{"compound": "LiCaC2N", "space_group": "Cm", "method": "PBEsol", "density [g/cm³]": 2.25}
{"compound": "BBe4NO4", "space_group": "R3m", "method": "PBE", "magnetic moment [μB per atom]": 0.00}
{"compound": "Fe2Mn5S8", "space_group": "Amm2", "method": "r2SCAN", "volume [Å³ per atom]": 21.3}
{"compound": "Cu2Mg2SiZn", "space_group": "Cmcm", "system": "compare: mixture", "method": "LDA", "volume in LDA [Å³ per atom]": 13.88, "formation energy in LDA [eV per atom]": -0.220}
{"compound": "HLuS2", "space_group": "Cmc21", "method": "rev-vdW-DF2", "volume [Å³ per atom]": 21.6}
{"compound": "Mg7Ni2O10", "space_group": "P4/mmm", "method": "r2SCAN", "calculated least direct gap [eV]": 0.24}
{"compound": "O4ReRu", "space_group": "P2/c", "method": "r2SCAN", "formation energy [eV per atom]": -1.41}
{"compound": "As2Au3Cs3", "space_group": "R-3m", "method": "DD-r²SCANH with spin-orbit coupling", "excess of the least direct gap over the band gap by DD-r2SCANH [eV]": 0.18}
{"compound": "C4N4S4", "space_group": "P-1", "method": "r²SCAN+D4", "magnetic moment [μB per atom]": 0.00}
{"compound": "Al4Cr2Mn3O12", "space_group": "I41/amd", "method": "r²SCAN+U", "volume [Å³ per atom]": 10.2}
{"compound": "IMnSbSe2", "space_group": "C2/m", "method": "HSE06", "narrowing of the HSE06 gap on aligning the spins [eV]": 0.30, "HSE06 gap with parallel spins [eV]": 1.54}
{"compound": "AlBeY", "space_group": "P63/mmc", "method": "r2SCAN", "shear modulus [GPa]": 65, "Young's modulus [GPa]": 152}
{"compound": "TlLaHf2S6", "space_group": "Pmc21", "method": "HSE06", "calculated band gap [eV]": 1.71}
{"compound": "CaZn2P2", "space_group": "P-3m1", "method": "HSE06", "calculated least direct gap [eV]": 1.96}
{"compound": "Ti2Pd2In", "space_group": "P42/mnm", "method": "r2SCAN", "volume [Å³ per atom]": 16.9}
{"compound": "Cr2O8VW", "space_group": "C2/m", "system": "transition: Curie", "method": "PBE+U fit to orders", "Curie-Weiss temperature by the fit to orders [K]": 103, "magnon bandwidth by the fit to orders [meV]": 126, "spin-wave stiffness by the fit to orders [meV Å²]": 69}
{"compound": "GeSe4Zn2", "space_group": "I-42m", "method": "HSE06 with spin-orbit coupling", "excess of the least direct gap over the band gap by HSE06 with spin-orbit coupling [eV]": 0.00, "narrowing of HSE06's band gap by spin-orbit coupling [eV]": 0.13}
{"compound": "SrAgBi", "space_group": "P63/mmc", "experiment": "volume 29.10 Å³/atom (diffraction)", "method": "r2SCAN", "volume [Å³ per atom]": 30.2}
{"compound": "Cl6Cs2NaY", "space_group": "Fm-3m", "method": "an optimally tuned hybrid (PBE-based)", "tuned share of exact exchange at short range [%]": 48.2, "spread of the Wannier function that it's tuned on [Å²]": 1.60}
{"compound": "Ba2PdP2", "space_group": "Immm", "method": "r2SCAN", "magnetic moment [μB per atom]": 0.00}
{"compound": "LuN2Nb", "space_group": "P63/mmc", "method": "r2SCAN", "density [g/cm³]": 10.55, "energy above competing phases [meV/atom]": -43, "cohesive energy [eV/atom]": 6.83}
{"compound": "CuScTe2", "space_group": "P3m1", "method": "r²SCAN+rVV10", "magnetic moment [μB per atom]": 0.00}
{"compound": "CaO4Pr2", "space_group": "Pbam", "method": "HSE06", "remark": "4f levels left out", "calculated least direct gap [eV]": 3.89}
{"compound": "RbTlAlF5", "space_group": "P-6m2", "method": "r2SCAN", "density [g/cm³]": 4.80, "energy above competing phases [meV/atom]": 38, "cohesive energy [eV/atom]": 4.53}